Simulation summary

wolframite-type MnMoO4 / HSE06 / theoretical band gap: 2.25 eV
Ca2N2Zn (#139) / HSE06 / theoretical band gap: 1.65 eV [measured: band gap = 1.6 eV (crystalline Ca2N2Zn, powder)]
Ca5Al2Sb6 (Pbam) / HSE06 with spin-orbit coupling / theoretical band gap: 0.55 eV [measured: band gap = 0.5 eV]
Cs2I6Sn double perovskite / HSE06 / theoretical band gap: 0.77 eV